| Formula | Symmetry | Case | observed | Method | Remark | Result |
|---|---|---|---|---|---|---|
| Al2 As1 Ga1 P2 | No. 44 | (010) surface plane, 17.8 Å thick | - | PET-MAD-S 1.6 (machine-learned potential) | - | surface energy 1.0 J/m2 |
| HfZrO4 (HZO) | No. 65 | - | - | DFT (r2SCAN) | - | theoretical largest gap near E_F 4.109 eV; theoretical HOMO-LUMO gap 4.109 eV |
| Au1 Fe1 Te2 | No. 164 | (10-10) surface plane, 14.3 Å thick | - | DFT (PBEsol) | doubtful | avg. NN distance r_NN 2.619 Å; geometric slab thickness excluding atomic radii 12.96 Å; shortest interatomic distance 2.519 Å |
| In2SeS | - | Sb substituting for Se in a sheet, 25% Sb | - | DFT (PBEsol) | - | thickness between the outermost atoms 5.759 Å; mean dopant–neighbour distance over the 3 closest atoms 2.831 Å; relative variation of the area per atom -1.241 % |
| Ag1 P1 S3 | No. 12 | (010) surface plane, 10.1 Å thick | - | LAK | - | theoretical band gap 1.9 eV |
| C1 Ca1 F1 K1 O3 | No. 187 | (11-20) surface plane, 10.3 Å thick | - | hybrid DFT (HSE06) | - | theoretical E_g (direct) 5.537 eV |
| GeBi2Te4 | R3m | sheet, 1 layer | bulk GeBi2Te4 (R-3m): band gap 0.2 eV | DFT-LDA | - | theoretical band gap 0.4 eV |
| MgI2 (magnesium iodide) | - | Li on the Mg site in a sheet, site fraction 1/12 | - | DFT (PBEsol) | - | work function φ 6.4 eV |
| epsilon-indium monoselenide | No. 187 | 2D sheet, layer count 3 | - | PBEsol+D3(BJ) | - | VBM depth below vacuum 5.5 eV |
| Mg2TiGeO6 | R3 | - | - | DFT-LDA | - | direction-averaged hole mass m_h (harmonic mean) 1.587 m0; E_mix (ref. MgTiO3 and MgGeO3, both R-3) 25.65 meV atom⁻¹ |
| O6 Sn1 Ti2 | No. 5 | Sb on the Ti site, site fraction 1/8 | - | DFT (PBEsol) | - | lattice parameter along the a axis 9.945 Å; unit-cell edge length b 5.487 Å; c 6.145 Å; mean dopant–neighbour distance over the 4 closest atoms 1.967 Å; ΔV/V (per-atom volumes) -0.702 % |
| MgCuAl2 | Cmcm | (001) surface, 14.1 Å film | - | DFT (PBEsol) | - | surface energy 1.6 J/m2 |
| C2 Hf5 N3 | No. 12 | neutral Hf vacancy (next to 6 C), pure-element reservoirs, 30-atom supercell | - | DFT (r2SCAN) | doubtful: it includes the strain energy of another functional's geometry | E_form 7.5 eV |
| beta-zirconium monosilicide | - | (001) surface plane, 5.7 Å thick | - | DFT (PBE) | - | surface energy 1.8 J/m2 |
| B2 ScAg | - | (110) surface plane, 4.8 Å thick | - | DFT (PBEsol) | - | surface energy 1.3 J/m2 |
| Hf1 N1 Ti1 | No. 65 | (100) surface plane, 7.0 Å thick | - | DFT (PBEsol) | - | avg. NN distance r_NN 2.097 Å; geometric slab thickness excluding atomic radii 5.978 Å; shortest interatomic distance 1.989 Å |
| GaAlO3 | R3c | (11-20) surface, 4.9 Å film | - | PET-OMat-S+D3(BJ) (machine-learned potential) | - | surface energy 1.9 J/m2 |
| FeSbO4 (iron antimonate) | No. 22 | neutral interstitial Fe, pure-element reservoirs, 36-atom supercell | - | DFT (PBE) | - | E_form 0.9 eV |
| Ge3 W5 | No. 193 | - | - | DFT-LDA | - | density of states within about 0.4 eV of the Fermi energy 0.701 states/eV per atom |
| In3AsSb2 | Imm2 | (010) surface, 6.9 Å film | - | DFT (PBE) | - | avg. NN distance r_NN 2.761 Å; geometric slab thickness excluding atomic radii 5.148 Å; shortest interatomic distance 2.696 Å |
| C4 Ge1 Si3 Sn2 | No. 156 | (11-20) surface plane, 3.4 Å thick | - | DFT (PBE) | - | theoretical band gap 0.9 eV |
| Nb3Mo4 | C2/m | - | - | DFT (PBEsol) | - | lattice parameter along the a axis 18.25 Å; unit-cell edge length b 4.499 Å; c 2.766 Å; mass per unit volume 9.740 g/cm³; avg. NN distance r_NN 2.729 Å; lattice angle β of the conventional cell 95.89 ° |
| Bi2SSeTe | - | sheet | - | DFT (PBEsol) | - | effective mass of electrons 0.10 m0 |
| Cd6 S4 Se1 Te1 | No. 21 | - | - | DFT (PBE) | - | speed of sound (longitudinal, polycrystalline) 3.739 km s⁻¹; shear sound speed (polycrystalline) 1.794 km s⁻¹; Debye temperature derived from elastic moduli 197.4 K |